hexagonal HfSeTe (No. 186)
functional: r2SCAN+rVV10
volume: 28.2 Å³ per atom

orthorhombic In$_{2}$GaP$_{2}$As (No. 44)
functional: WC
volume: 24.5 Å³ per atom

tetragonal NiCu$_{2}$Al$_{3}$ (No. 123)
functional: EAM (force field)
remark: doubtful: it relaxed to a cell whose proportions differ from the given one's by over 8%
volume: 14.5 Å³ per atom

tetragonal SrTiRu$_{2}$Si$_{2}$ (No. 99)
functional: GGA-PBE
volume: 20.3 Å³ per atom

SnGeSi4 (Cm), +0.8% uniaxial strain along [100]
functional: GFN1-xTB (tight binding)
volume: 25.8 Å³ per atom

trigonal Zn$_{6}$SeS$_{2}$Te$_{3}$ (No. 157), -0.8% (0001) biaxial strain
functional: Stillinger-Weber (force field)
volume: 24.5 Å³ per atom

cubic BaTiO$_{3}$, +1% [111] uniaxial strain
functional: GGA-PBEsol
volume: 12.7 Å³ per atom
lab value: unstrained BaTiO3 (Pm-3m): volume = 12.86 Å³/atom (diffraction)

monoclinic Ga$_{4}$Al$_{2}$P$_{5}$Sb (No. 8)
functional: GGA-PBEsol
volume: 21.5 Å³ per atom

TaNbP2 (P-6m2), +2.25% biaxial strain in the (0001) plane
functional: PET-OMat-S (machine-learned potential)
volume: 16.6 Å³ per atom

KMn2As2O8 (R-3)
functional: PBE+U
volume: 15.8 Å³ per atom

tetragonal BaSrHf2O6 (barium strontium hafnium oxide) (P4/mmm), under biaxial strain of -0.8% in the (001) plane
functional: GGA-PBE
volume: 14.5 Å³ per atom

monoclinic Na$_{5}$LiF$_{6}$ (No. 12), -1% [100] uniaxial strain
functional: PET-MAD-S 1.6 (machine-learned potential)
volume: 11.4 Å³ per atom

monoclinic WMo$_{3}$S$_{6}$Se$_{2}$ (No. 8), at 3 gigapascals
functional: PBE+D3(BJ)
volume: 17.1 Å³ per atom

trigonal In$_{2}$BP$_{2}$As (No. 156)
functional: r²SCAN
volume: 21.8 Å³ per atom

orthorhombic Si$_{2}$ZrO$_{6}$ (No. 71)
functional: GGA-PBEsol
volume: 10.0 Å³ per atom

tetragonal NaAs (No. 123)
functional: GGA-PBEsol
volume: 19.6 Å³ per atom